Relaxed structures from a DFT study of interstitial As in Sb2Te3 (R-3m)

They can include metastable forms and reference structures, such as a clean host or a free molecule. Learned potentials proposed many of the starting structures, and made any amorphous part.

A periodic cell (AsSb38Te57, charge +3), relaxed in r2SCAN+rVV10:
96
Lattice="-4.2864 9.8991 -10.3073 -15.0026 3.7122 0 -4.2864 12.3739 10.3073" pbc="T T T"
Te -4.289 9.903 -10.283
Sb -12.894 12.327 -8.347
Sb -17.179 12.358 -8.348
Sb -8.577 12.384 -8.268
Te -15.014 11.12 -6.669
Te -17.136 14.843 -6.679
Te -12.869 14.812 -6.686
Te -8.602 14.879 -6.654
Te -4.265 7.397 -6.63
Te -10.728 11.146 -6.633
Te -6.404 11.154 -6.628
Te -10.739 6.166 -3.675
Te -6.419 6.172 -3.669
Te -12.88 9.923 -3.672
Te -8.576 9.894 -3.691
Te -4.263 9.889 -3.684
Te -10.72 13.642 -3.656
Te -6.429 13.624 -3.693
Te -17.125 17.335 -3.661
Te -17.141 9.913 -3.633
Te -15.042 13.639 -3.637
Te -8.554 17.331 -3.619
Te -12.859 17.397 -3.525
Sb -19.284 16.099 -2.055
Sb -8.569 4.931 -2.036
Sb -12.859 4.952 -1.952
Sb -14.972 8.68 -1.954
Sb -10.725 8.659 -2.029
Sb -6.429 8.657 -2.015
Sb -17.184 12.371 -1.953
Sb -12.875 12.42 -2.026
Sb -8.568 12.365 -2.015
Sb -6.424 16.08 -1.962
Sb -4.258 4.995 -1.948
Sb -15.063 16.084 -1.931
Sb -10.603 16.081 -1.899
Sb -17.179 19.781 -1.921
Sb -8.501 19.793 -1.908
Sb -12.828 19.8 -1.618
Te -8.581 7.376 -0.081
Te -10.755 11.155 -0.072
Te -6.405 11.157 -0.064
Te -10.714 3.699 0
Te -6.43 3.706 0.003
Te -2.148 3.724 0.005
Te -12.857 7.421 -0.02
Te -4.3 7.443 -0.005
Te -15.004 11.148 0.019
Te -8.562 14.837 -0.025
Te -17.169 14.866 0.01
Te -12.87 14.857 0.03
Te -19.265 18.543 -0.006
Te -21.436 22.265 -0.016
Te -17.138 22.258 0.007
Te -15.027 18.541 0.065
Te -10.675 18.541 0.073
Te -12.848 22.32 0.082
Sb -8.603 9.898 1.616
Sb -10.727 6.089 1.9
Sb -6.502 6.097 1.918
Sb -12.934 9.9 1.906
Sb -4.249 9.928 1.919
Sb -10.83 13.611 1.904
Sb -6.369 13.612 1.934
Sb -15.004 6.185 1.955
Sb -17.182 9.934 1.984
Sb -15.005 13.62 1.971
Sb -12.864 17.335 2.016
Sb -8.558 17.276 2.029
Sb -19.257 21.035 1.956
Sb -15.004 21.043 2.013
Sb -10.703 21.035 2.032
Sb -17.152 17.311 2.054
Te -10.652 8.685 3.543
Te -6.514 8.679 3.548
Te -8.569 12.301 3.531
Te -15.009 8.677 3.632
Te -17.166 12.398 3.65
Te -12.879 12.362 3.622
Te -6.393 16.056 3.645
Te -19.309 16.075 3.665
Te -15.001 16.075 3.693
Te -10.716 16.053 3.654
Te -17.168 19.809 3.683
Te -12.856 19.807 3.692
As -8.546 9.889 5.147
Te -14.986 11.117 6.66
Te -17.144 14.835 6.676
Te -12.833 14.812 6.655
Te -8.562 14.885 6.694
Te -19.304 18.57 6.687
Te -10.63 11.113 6.757
Te -6.492 11.118 6.768
Sb -14.974 13.58 8.326
Sb -10.645 13.672 8.378
Sb -6.421 13.717 8.417

A periodic cell (AsSb38Te57, charge +1), relaxed in r2SCAN+rVV10:
96
Lattice="-4.2864 9.8991 -10.3073 -15.0026 3.7122 0 -4.2864 12.3739 10.3073" pbc="T T T"
Sb -12.749 12.422 -8.462
Sb -8.524 12.402 -8.318
Sb -17.278 12.499 -8.109
Te -4.454 7.454 -6.657
Te -10.645 11.154 -6.68
Te -6.44 11.148 -6.644
Te -12.856 14.805 -6.625
Te -8.545 14.837 -6.584
Te -17.251 15.022 -6.628
Te -14.219 10.688 -6.47
As -16.275 11.899 -5.589
Te -6.467 6.187 -3.668
Te -17.154 9.855 -3.65
Te -4.265 9.854 -3.674
Te -14.984 13.604 -3.652
Te -10.691 13.59 -3.652
Te -6.403 13.61 -3.676
Te -17.125 17.321 -3.663
Te -12.849 17.32 -3.668
Te -8.561 17.323 -3.659
Te -10.709 6.218 -3.647
Te -8.558 9.887 -3.644
Te -12.739 9.852 -3.51
Sb -4.325 4.905 -1.993
Sb -12.836 4.95 -1.988
Sb -6.407 8.629 -1.987
Sb -8.51 12.369 -1.993
Sb -19.283 16.035 -2.01
Sb -10.69 16.081 -1.967
Sb -17.14 19.817 -1.996
Sb -12.832 19.827 -1.983
Sb -8.558 19.812 -1.963
Sb -8.615 4.939 -1.931
Sb -14.947 8.619 -1.895
Sb -10.653 8.645 -1.853
Sb -17.124 12.347 -1.888
Sb -12.754 12.347 -1.871
Sb -6.419 16.129 -1.93
Sb -14.969 16.178 -1.94
Te -0.028 0.03 -0.007
Te -10.731 3.704 0.028
Te -6.406 3.726 -0.025
Te -2.168 3.743 -0.027
Te -12.845 7.428 0.026
Te -4.286 7.398 0.026
Te -14.978 11.127 0.04
Te -6.411 11.126 0.02
Te -10.684 11.153 0.039
Te -17.125 14.807 -0.001
Te -12.836 14.857 0.047
Te -8.561 14.853 0.023
Te -19.271 18.504 -0.022
Te -14.991 18.558 -0.025
Te -10.72 18.566 -0.008
Te -21.419 22.304 0.023
Te -17.134 22.276 -0.04
Te -12.892 22.303 -0.045
Te -8.513 7.396 0.084
Sb -19.282 20.884 1.836
Sb -15.067 6.261 1.945
Sb -8.549 17.316 1.928
Sb -10.785 21.069 1.893
Sb -10.663 6.193 1.973
Sb -6.396 6.183 2.016
Sb -17.132 9.918 2.004
Sb -12.82 9.907 2.022
Sb -4.249 9.885 1.961
Sb -14.971 13.602 2.001
Sb -10.702 13.64 2.02
Sb -6.416 13.573 1.98
Sb -17.11 17.261 1.986
Sb -12.835 17.317 1.996
Sb -14.978 21.037 1.961
Sb -8.519 9.887 2.055
Te -6.405 16.098 3.647
Te -17.127 19.713 3.615
Te -6.397 8.646 3.72
Te -14.997 8.681 3.697
Te -10.683 8.655 3.719
Te -17.135 12.375 3.702
Te -12.837 12.385 3.718
Te -8.541 12.383 3.719
Te -19.264 16.07 3.684
Te -14.984 16.083 3.705
Te -10.701 16.116 3.695
Te -12.87 19.818 3.664
Te -15.011 11.146 6.632
Te -10.712 11.139 6.603
Te -6.404 11.143 6.626
Te -17.146 14.859 6.626
Te -12.881 14.882 6.613
Te -8.581 14.859 6.604
Te -19.26 18.576 6.639
Sb -14.989 13.627 8.324
Sb -10.723 13.615 8.27
Sb -6.388 13.616 8.337

A periodic cell (AsSb38Te57, atomic moments summing to 0.5 μB), relaxed in r2SCAN+rVV10:
96
Lattice="-4.2864 9.8991 -10.3073 -15.0026 3.7122 0 -4.2864 12.3739 10.3073" pbc="T T T"
Sb -12.923 12.46 -8.355
Sb -17.108 12.403 -8.325
Sb -8.551 12.381 -8.332
Te -4.2 7.461 -6.671
Te -10.826 11.27 -6.662
Te -6.43 11.105 -6.612
Te -15.015 11.158 -6.634
Te -8.554 14.849 -6.597
Te -17.127 14.851 -6.59
Te -12.871 14.878 -6.608
As -9.882 8.198 -5.79
Te -10.707 6.15 -3.668
Te -12.841 9.866 -3.684
Te -4.27 9.9 -3.655
Te -14.99 13.622 -3.679
Te -10.691 13.598 -3.672
Te -6.419 13.616 -3.672
Te -17.137 17.343 -3.669
Te -12.867 17.34 -3.677
Te -8.577 17.336 -3.709
Te -17.145 9.907 -3.644
Te -8.518 9.924 -3.61
Te -6.324 6.163 -3.511
Sb -12.87 4.929 -2.001
Sb -14.989 8.654 -1.98
Sb -17.111 12.387 -1.979
Sb -12.851 12.351 -2.012
Sb -19.271 16.106 -1.976
Sb -10.709 16.099 -1.999
Sb -6.416 16.121 -1.989
Sb -17.138 19.83 -1.965
Sb -12.851 19.82 -1.97
Sb -8.569 19.824 -2.038
Sb -8.552 4.921 -1.916
Sb -4.237 4.952 -1.864
Sb -10.701 8.643 -1.93
Sb -6.369 8.681 -1.879
Sb -8.533 12.404 -1.936
Sb -14.998 16.13 -1.949
Te -21.481 22.325 -0.052
Te -17.232 22.34 -0.052
Te -14.979 3.741 -0.02
Te -6.419 3.724 0.035
Te -10.746 3.758 -0.036
Te -12.864 7.416 0.015
Te -8.558 7.424 0.031
Te -14.992 11.142 0.021
Te -10.71 11.099 -0.013
Te -6.407 11.166 0.046
Te -12.856 14.795 -0.037
Te -17.141 14.865 0.025
Te -8.568 14.876 0.006
Te -19.306 18.584 -0.005
Te -14.999 18.59 0.021
Te -10.71 18.567 -0.04
Te -12.88 22.268 0.031
Te -2.09 3.699 0.074
Te -4.246 7.441 0.066
Sb -12.829 17.198 1.866
Sb -8.561 17.313 1.936
Sb -19.385 21.072 1.922
Sb -10.583 21.079 1.882
Sb -14.988 6.192 2.021
Sb -10.724 6.214 1.997
Sb -6.408 6.203 2.021
Sb -17.119 9.898 2.019
Sb -12.859 9.892 1.98
Sb -8.564 9.9 1.994
Sb -4.271 9.921 2.028
Sb -15.002 13.599 1.994
Sb -10.696 13.554 1.963
Sb -6.426 13.623 1.997
Sb -17.149 17.326 1.952
Sb -15.168 21.133 2.081
Te -10.694 15.994 3.621
Te -17.331 19.847 3.633
Te -14.979 8.66 3.723
Te -10.712 8.674 3.698
Te -6.429 8.684 3.716
Te -17.129 12.389 3.719
Te -12.849 12.373 3.686
Te -8.578 12.383 3.696
Te -19.296 16.122 3.704
Te -14.99 16.114 3.659
Te -6.459 16.119 3.678
Te -12.071 19.334 3.825
Te -14.989 11.152 6.617
Te -10.72 11.161 6.639
Te -6.465 11.181 6.612
Te -17.176 14.884 6.58
Te -12.831 14.87 6.627
Te -19.328 18.579 6.636
Te -8.577 14.889 6.667
Sb -14.978 13.632 8.311
Sb -10.705 13.622 8.346
Sb -6.461 13.614 8.357

A periodic cell (AsSb38Te57, charge +3), relaxed in r2SCAN+rVV10:
96
Lattice="-4.2864 9.8991 -10.3073 -15.0026 3.7122 0 -4.2864 12.3739 10.3073" pbc="T T T"
Te -4.286 9.901 -10.276
Sb -6.401 8.668 -8.259
Sb -12.873 12.343 -8.318
Sb -17.155 12.364 -8.33
Sb -8.565 12.398 -8.243
Te -12.872 14.834 -6.655
Te -4.267 7.405 -6.593
Te -15.006 11.13 -6.619
Te -10.719 11.149 -6.584
Te -6.401 11.155 -6.593
Te -17.13 14.851 -6.648
Te -8.602 14.886 -6.618
Te -10.743 6.163 -3.71
Te -6.428 6.171 -3.713
Te -17.151 9.901 -3.681
Te -12.882 9.917 -3.711
Te -8.578 9.89 -3.734
Te -4.276 9.897 -3.723
Te -15.032 13.648 -3.695
Te -10.716 13.642 -3.686
Te -6.425 13.624 -3.724
Te -17.137 17.344 -3.7
Te -8.55 17.315 -3.643
Te -12.838 17.375 -3.572
Sb -8.582 4.917 -2.059
Sb -19.3 16.094 -2.054
Sb -12.878 4.942 -1.968
Sb -4.281 4.976 -1.979
Sb -14.996 8.674 -1.973
Sb -10.743 8.654 -2.048
Sb -6.445 8.653 -2.036
Sb -17.197 12.371 -1.994
Sb -12.896 12.415 -2.049
Sb -8.575 12.363 -2.038
Sb -15.08 16.106 -1.982
Sb -6.42 16.063 -1.968
Sb -10.604 16.066 -1.898
Sb -17.171 19.774 -1.917
Sb -8.493 19.754 -1.901
Sb -12.824 19.799 -1.63
Te -8.577 7.384 -0.073
Te -10.75 11.156 -0.069
Te -6.404 11.158 -0.065
Te -10.713 3.695 0.009
Te -6.43 3.706 0.006
Te -2.149 3.726 -0.004
Te -12.861 7.426 -0.027
Te -4.289 7.445 -0.016
Te -15.016 11.15 0.006
Te -8.555 14.834 -0.025
Te -17.158 14.868 -0.004
Te -12.879 14.859 0.03
Te -19.276 18.541 0.008
Te -21.421 22.26 -0.003
Te -17.146 22.255 0.019
Te -15.025 18.539 0.068
Te -10.683 18.54 0.073
Te -12.856 22.312 0.074
Sb -8.61 9.897 1.626
Sb -10.716 6.097 1.902
Sb -6.481 6.108 1.921
Sb -12.94 9.941 1.903
Sb -4.254 9.935 1.918
Sb -10.828 13.629 1.902
Sb -14.986 6.194 1.972
Sb -17.168 9.946 1.999
Sb -15.009 13.633 1.978
Sb -6.356 13.592 1.982
Sb -17.134 17.32 2.05
Sb -12.856 17.335 2.045
Sb -19.242 21.035 1.997
Sb -14.991 21.048 2.038
Sb -8.539 17.28 2.053
Te -10.664 8.693 3.558
Te -6.482 8.663 3.575
Te -8.591 12.319 3.576
Te -12.88 12.38 3.649
Te -14.998 8.691 3.664
Te -17.177 12.395 3.679
Te -6.404 16.049 3.697
Te -19.294 16.071 3.7
Te -15.009 16.075 3.727
Te -10.715 16.051 3.69
Te -17.156 19.803 3.725
Te -12.854 19.811 3.736
As -8.542 9.891 5.146
Te -14.972 11.114 6.636
Te -17.151 14.819 6.647
Te -12.834 14.809 6.614
Te -19.308 18.561 6.65
Te -10.669 11.131 6.729
Te -8.558 14.86 6.655
Te -6.48 11.107 6.753
Sb -14.982 13.567 8.314
Sb -10.668 13.663 8.367
Sb -6.432 13.712 8.415

A periodic cell (AsSb38Te57, charge +3), relaxed in r2SCAN+rVV10 with forces of up to 0.12 eV/Å left:
96
Lattice="-4.2864 9.8991 -10.3073 -15.0026 3.7122 0 -4.2864 12.3739 10.3073" pbc="T T T"
Sb -12.882 12.204 -8.441
Sb -17.153 12.385 -8.373
Sb -6.438 8.707 -8.284
Sb -8.643 12.407 -8.336
Te -12.851 14.881 -6.81
Te -14.994 11.133 -6.687
Te -10.725 11.135 -6.693
Te -6.464 11.196 -6.658
Te -17.17 14.891 -6.7
Te -4.263 7.47 -6.64
As -11.051 15.949 -5.115
Te -10.75 6.218 -3.703
Te -6.442 6.192 -3.715
Te -17.142 9.917 -3.694
Te -4.282 9.947 -3.687
Te -12.899 9.961 -3.687
Te -8.563 9.961 -3.663
Te -14.986 13.646 -3.651
Te -6.401 13.638 -3.605
Te -17.118 17.314 -3.641
Te -10.723 13.694 -3.535
Te -12.787 17.314 -3.542
Te -8.598 17.301 -3.529
Sb -8.592 4.974 -2.055
Sb -10.726 8.726 -2.078
Sb -4.311 4.947 -2.011
Sb -12.83 4.951 -1.968
Sb -15.058 8.691 -2.03
Sb -6.429 8.654 -2.026
Sb -17.153 12.412 -2.027
Sb -19.278 16.096 -1.96
Sb -17.107 19.751 -1.993
Sb -12.935 12.382 -1.931
Sb -15.057 16.032 -1.873
Sb -6.352 16.118 -1.914
Sb -8.543 19.847 -1.921
Sb -12.77 19.971 -1.869
Sb -8.4 12.376 -1.848
Sb -10.639 16.121 -1.63
Te -6.451 3.686 -0.09
Te -4.278 7.45 -0.079
Te -8.622 7.465 -0.098
Te -15.003 3.736 -0.011
Te -10.719 3.728 -0.04
Te -2.155 3.733 -0.044
Te -12.871 7.449 -0.003
Te -6.41 11.13 -0.036
Te -15.026 11.161 -0.021
Te -10.729 11.153 0.008
Te -17.13 14.841 -0.01
Te -19.274 18.558 0.013
Te -14.991 18.555 0.036
Te -21.433 22.285 0.02
Te -17.147 22.264 0.017
Te -12.87 22.291 -0.037
Te -12.881 14.837 0.072
Te -8.521 14.84 0.082
Te -10.703 18.62 0.077
Sb -6.481 6.22 1.621
Sb -10.881 6.259 1.848
Sb -15.055 6.214 1.941
Sb -17.12 9.895 1.894
Sb -12.871 9.932 1.947
Sb -8.684 9.909 1.895
Sb -19.328 21.009 1.949
Sb -4.235 9.869 2.026
Sb -14.998 13.603 2.021
Sb -10.719 13.613 1.997
Sb -12.86 17.325 2.027
Sb -8.576 17.334 2.043
Sb -17.107 17.352 1.957
Sb -15.018 20.989 1.962
Sb -6.406 13.576 2.054
Te -4.344 4.992 3.541
Te -6.452 8.607 3.531
Te -15.027 8.685 3.618
Te -10.751 8.668 3.606
Te -17.148 19.799 3.645
Te -17.161 12.334 3.672
Te -8.572 12.331 3.652
Te -12.861 12.364 3.678
Te -19.253 16.052 3.671
Te -15.015 16.084 3.678
Te -10.701 16.087 3.696
Te -6.417 16.065 3.687
Te -12.85 19.822 3.675
Te -12.902 14.85 6.609
Te -8.576 14.846 6.614
Te -19.279 18.579 6.636
Te -14.992 11.134 6.673
Te -10.689 11.115 6.662
Te -6.415 11.163 6.681
Te -17.159 14.846 6.663
Sb -10.715 13.628 8.246
Sb -15.004 13.64 8.345
Sb -6.383 13.659 8.32

A periodic cell (AsSb38Te57, charge +3), relaxed in r2SCAN+rVV10:
96
Lattice="-4.2864 9.8991 -10.3073 -15.0026 3.7122 0 -4.2864 12.3739 10.3073" pbc="T T T"
Sb -12.856 12.212 -8.442
Sb -17.135 12.402 -8.36
Sb -6.416 8.717 -8.258
Sb -8.606 12.404 -8.331
Te -12.868 14.875 -6.785
Te -14.989 11.145 -6.662
Te -10.726 11.146 -6.661
Te -17.159 14.905 -6.671
Te -8.599 14.864 -6.733
Te -4.262 7.468 -6.605
Te -6.453 11.194 -6.617
As -11.063 15.935 -5.105
Te -10.742 6.213 -3.726
Te -6.437 6.187 -3.742
Te -17.154 9.919 -3.743
Te -4.28 9.931 -3.733
Te -12.891 9.953 -3.723
Te -8.568 9.951 -3.693
Te -15.005 13.643 -3.691
Te -17.11 17.31 -3.683
Te -6.408 13.624 -3.648
Te -10.709 13.672 -3.57
Te -12.823 17.319 -3.562
Te -8.6 17.306 -3.556
Sb -8.606 4.959 -2.055
Sb -15.075 8.691 -2.057
Sb -10.747 8.723 -2.08
Sb -4.319 4.945 -2.027
Sb -12.854 4.951 -1.989
Sb -6.434 8.65 -2.05
Sb -17.165 12.397 -2.047
Sb -12.95 12.39 -1.961
Sb -19.276 16.086 -1.992
Sb -17.126 19.742 -2.017
Sb -8.409 12.35 -1.857
Sb -15.05 16.024 -1.881
Sb -6.369 16.09 -1.934
Sb -8.557 19.842 -1.928
Sb -12.796 19.956 -1.869
Sb -10.649 16.119 -1.631
Te -6.436 3.691 -0.082
Te -8.605 7.461 -0.086
Te -4.28 7.452 -0.07
Te -15.007 3.743 -0.009
Te -10.724 3.728 -0.047
Te -2.149 3.743 -0.038
Te -12.886 7.46 -0.013
Te -6.402 11.131 -0.04
Te -15.023 11.166 -0.032
Te -10.736 11.162 0.005
Te -17.144 14.838 -0.008
Te -19.271 18.554 0.014
Te -15.001 18.551 0.036
Te -21.427 22.282 0.022
Te -17.145 22.257 0.014
Te -12.863 22.291 -0.034
Te -12.883 14.837 0.072
Te -8.529 14.842 0.071
Te -10.704 18.611 0.071
Sb -6.47 6.216 1.642
Sb -10.873 6.297 1.844
Sb -17.129 9.903 1.92
Sb -8.658 9.934 1.91
Sb -15.04 6.227 1.956
Sb -12.876 9.948 1.961
Sb -14.992 13.615 2.032
Sb -10.706 13.616 2.029
Sb -17.101 17.345 1.977
Sb -12.849 17.333 2.045
Sb -19.298 21.013 1.97
Sb -14.995 21.005 1.99
Sb -4.229 9.865 2.052
Sb -6.384 13.585 2.06
Sb -8.551 17.343 2.054
Te -6.468 8.635 3.572
Te -10.746 8.686 3.628
Te -15.034 8.689 3.656
Te -17.159 12.346 3.712
Te -8.57 12.347 3.692
Te -12.87 12.374 3.712
Te -19.265 16.052 3.711
Te -15.009 16.091 3.714
Te -10.702 16.095 3.732
Te -6.414 16.074 3.717
Te -17.138 19.8 3.683
Te -12.85 19.831 3.717
Te -15 11.121 6.634
Te -10.686 11.107 6.622
Te -17.156 14.845 6.631
Te -12.893 14.841 6.577
Te -8.579 14.842 6.582
Te -19.29 18.574 6.592
Te -6.42 11.149 6.653
Sb -10.731 13.612 8.226
Sb -15.018 13.624 8.328
Sb -6.404 13.645 8.299

A periodic cell (AsSb20Te30, charge +3), relaxed in r2SCAN+rVV10 with forces of up to 0.14 eV/Å left:
51
Lattice="10.7161 -3.7122 0 -4.2864 2.4748 -10.3073 0 14.8487 0" pbc="T T T"
Te 4.339 9.917 -10.29
Te 6.456 -1.171 -10.205
Te 4.228 2.409 -10.246
Te -0.005 2.468 -10.229
Te -2.196 6.217 -10.238
Te 6.426 6.211 -10.225
Te -0.069 9.931 -10.239
Te -2.145 13.592 -10.184
Te 2.161 13.59 -10.182
Sb 2.266 8.554 -8.521
Sb -0.017 4.81 -8.325
Sb 4.278 4.787 -8.33
Sb -2.247 8.692 -8.299
Sb 6.514 8.722 -8.262
Sb 4.399 12.451 -8.299
Sb 2.126 1.165 -8.161
Sb 6.458 1.259 -8.21
Sb -0.044 12.424 -8.232
Sb -2.149 16.093 -8.136
Te -0.001 7.366 -6.707
Te 4.2 7.363 -6.711
Te 2.172 11.136 -6.735
Te 2.085 3.739 -6.566
Te -2.232 11.177 -6.557
Te 4.278 0.026 -6.503
Te -2.161 3.759 -6.499
Te 6.357 3.788 -6.538
Te 6.405 11.149 -6.497
Te -0.045 14.863 -6.459
Sb 1.955 8.726 -4.912
Te 6.438 -1.343 -3.701
Te 8.592 2.431 -3.682
Te 4.302 2.455 -3.683
Te -0.005 2.459 -3.623
Te 6.421 6.182 -3.595
Te 8.59 9.863 -3.566
Te -0.202 10.11 -3.604
Te 2.201 13.616 -3.579
Te 2.125 6.278 -3.29
Te 4.17 9.886 -3.332
Sb 6.457 1.153 -2.067
Sb 8.559 4.876 -1.963
Sb 8.566 -2.516 -1.949
Sb 2.169 1.29 -1.945
Sb 4.411 4.854 -1.887
Sb -0.102 4.872 -1.802
Sb 6.547 8.605 -1.787
Sb 0.08 12.498 -1.826
Sb 4.304 12.461 -1.828
As 2.315 8.529 -1.437
Te 6.438 3.617 -0.031

A periodic cell (AsSb20Te30, charge +3), relaxed in r2SCAN+rVV10 with forces of up to 0.11 eV/Å left:
51
Lattice="10.7161 -3.7122 0 -4.2864 2.4748 -10.3073 0 14.8487 0" pbc="T T T"
Te 4.308 2.471 -10.272
Te -0.117 2.491 -10.238
Te 2.126 6.146 -10.169
Te -2.192 6.157 -10.166
Te 6.42 6.243 -10.193
Te 4.193 9.807 -10.233
Te -0.047 9.881 -10.206
Te -2.227 13.622 -10.222
Te 6.384 13.611 -10.205
Sb 2.219 1.121 -8.53
Sb 4.361 5.007 -8.285
Sb -0.056 12.217 -8.283
Sb 4.238 12.183 -8.329
Sb -2.29 16.105 -8.293
Sb 6.479 1.278 -8.234
Sb -0.094 4.981 -8.236
Sb 2.083 8.57 -8.151
Sb 6.412 8.669 -8.193
Sb -2.19 8.654 -8.125
Te 4.157 -0.082 -6.712
Te 2.13 3.703 -6.732
Te -0.046 14.775 -6.697
Te -2.252 3.728 -6.535
Te 6.364 3.707 -6.48
Te -0.083 7.417 -6.457
Te 4.236 7.426 -6.489
Te 2.052 11.134 -6.544
Te -2.21 11.16 -6.477
Te 6.318 11.193 -6.528
Sb 1.955 1.283 -4.936
Te 6.389 6.056 -3.677
Te 8.551 9.831 -3.661
Te 4.271 9.863 -3.667
Te 6.4 -1.268 -3.581
Te 8.558 2.413 -3.564
Te 2.173 6.179 -3.563
Te -0.044 9.864 -3.606
Te -0.176 2.633 -3.534
Te 4.124 2.452 -3.307
Te 2.083 13.694 -3.268
Sb 6.417 8.557 -2.054
Sb 8.522 -2.582 -1.935
Sb 8.525 4.885 -1.94
Sb 2.128 8.705 -1.932
Sb 4.364 12.272 -1.877
Sb 6.512 1.154 -1.779
Sb 4.259 5.031 -1.784
Sb 0.043 5.067 -1.821
Sb -0.144 12.273 -1.775
As 2.265 1.115 -1.455
Te 6.39 11.022 -0.019

A periodic cell (AsSb20Te30, charge +3), relaxed in HSE06:
51
Lattice="10.7161 -3.7122 0 -4.2864 2.4748 -10.3073 0 14.8487 0" pbc="T T T"
Te 0.028 2.517 -10.304
Te -4.258 17.284 -10.291
Te -0.053 9.88 -10.235
Te 2.143 13.663 -10.182
Sb 6.485 8.621 -8.659
Sb 4.277 4.829 -8.356
Sb -2.201 8.497 -8.381
Sb 2.063 8.712 -8.393
Sb -2.058 16.141 -8.427
Sb 6.411 1.126 -8.293
Sb 0.011 4.981 -8.292
Sb 4.249 12.364 -8.329
Sb 0.068 12.484 -8.275
Sb 2.154 1.277 -8.195
Te 4.423 7.409 -6.779
Te 6.477 11.049 -6.798
Te -2.276 11.104 -6.765
Te 6.376 3.652 -6.689
Te -0.061 7.467 -6.658
Te 2.101 11.162 -6.65
Te 4.267 -0.004 -6.594
Te -2.142 3.705 -6.64
Te 2.122 3.77 -6.564
Te -0.003 14.913 -6.598
As 6.452 8.647 -5.162
Te 0.023 2.419 -3.744
Te 4.284 2.483 -3.667
Te 8.592 2.476 -3.716
Te 2.15 6.126 -3.712
Te 0.043 9.874 -3.661
Te 2.204 13.565 -3.655
Te 6.484 -1.181 -3.621
Te 6.385 6.271 -3.51
Te 4.416 9.934 -3.546
Te 8.437 9.911 -3.532
Sb -0.01 4.916 -2.117
Sb 8.587 -2.345 -1.956
Sb 2.136 1.197 -2.023
Sb 6.447 1.344 -2.015
Sb 8.615 4.954 -1.979
Sb 2.086 8.564 -2.042
Sb 4.197 4.895 -1.881
Sb 0.076 12.323 -1.92
Sb 4.343 12.522 -1.935
Sb 6.371 8.703 -1.658
Te 0.002 7.371 -0.126
Te 2.196 11.156 -0.076
Te 8.574 -0.001 -0.004
Te 2.116 3.67 -0.002
Te 6.4 3.751 -0.019
Te 8.573 7.424 -0.003

A periodic cell (AsSb20Te30, charge +1), relaxed in HSE06 with forces of up to 0.10 eV/Å left:
51
Lattice="10.7161 -3.7122 0 -4.2864 2.4748 -10.3073 0 14.8487 0" pbc="T T T"
Te 2.149 6.099 -10.255
Te -2.135 6.186 -10.248
Sb -0.017 4.753 -8.495
Sb 4.2 4.948 -8.484
Sb 6.356 8.793 -8.481
Sb -0.03 12.459 -8.453
Sb 2.139 1.172 -8.359
Sb 6.464 1.254 -8.361
Sb 4.205 12.377 -8.401
Sb -2.202 16.053 -8.39
Sb 2.206 8.679 -8.331
Sb -2.271 8.941 -8.259
Te 4.28 7.462 -6.751
Te 4.239 -0.053 -6.702
Te 2.149 3.605 -6.749
Te -2.182 3.651 -6.719
Te 6.437 3.715 -6.698
Te 2.036 11.156 -6.705
Te 6.326 11.176 -6.71
Te -2.374 11.405 -6.722
Te -0.061 14.851 -6.71
Te 0.62 6.934 -6.427
As -1.446 8.268 -5.744
Te -0.092 9.816 -3.799
Te 4.245 9.864 -3.764
Te 6.388 -1.25 -3.707
Te 6.375 6.158 -3.683
Te 8.545 9.911 -3.713
Te 2.105 13.659 -3.686
Te 8.552 2.336 -3.571
Te -0.001 2.487 -3.648
Te 4.292 2.472 -3.63
Te 2.246 6.065 -3.584
Sb 8.519 -2.455 -2.057
Sb 4.233 12.311 -2.119
Sb 2.144 1.324 -1.958
Sb 8.574 4.928 -2.002
Sb 2.205 8.607 -1.994
Sb 6.382 8.64 -2.022
Sb -0.031 12.529 -2.037
Sb 6.373 1.184 -1.932
Sb -0.038 4.905 -1.911
Sb 4.309 4.975 -1.947
Te 10.636 3.767 -0.073
Te 8.434 7.438 -0.106
Te 4.227 7.471 -0.092
Te 2.096 11.145 -0.073
Te 6.368 11.115 -0.074
Te 10.646 11.098 -0.066
Te 4.225 -0.092 -0.038
Te 8.548 -0.048 -0.034

A periodic cell (AsSb20Te30, net moment 1 μB), relaxed in HSE06:
51
Lattice="10.7161 -3.7122 0 -4.2864 2.4748 -10.3073 0 14.8487 0" pbc="T T T"
Te 4.301 2.522 -10.269
Te 6.424 6.237 -10.289
Te 2.132 13.697 -10.27
Sb 6.494 1.104 -8.522
Sb -0.015 4.958 -8.432
Sb -1.992 8.722 -8.388
Sb 6.456 8.719 -8.374
Sb 2.154 8.8 -8.417
Sb 0.013 12.437 -8.361
Sb -2.116 16.04 -8.375
Sb 2.165 1.266 -8.336
Sb 4.283 12.425 -8.315
Sb 4.168 5.109 -8.231
Te -2.12 3.643 -6.777
Te 4.301 0.086 -6.68
Te 2.025 3.825 -6.682
Te 0.073 7.519 -6.719
Te 4.168 7.625 -6.692
Te -2.158 11.181 -6.685
Te 2.116 11.241 -6.65
Te 6.416 11.197 -6.657
Te -0.028 14.893 -6.643
Te 7.226 3.218 -6.52
As 5.155 4.475 -5.821
Te 0.018 9.885 -3.729
Te 4.317 9.916 -3.674
Te 8.602 9.947 -3.688
Te 2.172 13.62 -3.724
Te 6.459 -1.196 -3.646
Te 0.018 2.511 -3.635
Te 4.319 2.46 -3.615
Te 2.138 6.199 -3.642
Te 6.448 6.294 -3.597
Te 8.657 2.489 -3.515
Sb 0.024 12.356 -2.086
Sb 8.599 -2.399 -1.994
Sb 2.14 1.226 -1.971
Sb 2.133 8.671 -2.004
Sb 6.492 8.771 -1.962
Sb 4.291 12.396 -2.029
Sb 6.454 1.261 -1.903
Sb 0.044 4.994 -1.881
Sb 4.328 4.993 -1.947
Sb 8.634 5.001 -1.923
Te 4.267 7.526 -0.058
Te -0.001 14.784 -0.079
Te 4.275 0.016 -0.016
Te 2.155 3.712 -0.035
Te 6.391 3.817 -0.045
Te 8.608 7.524 -0.016
Te 2.138 11.135 -0.049
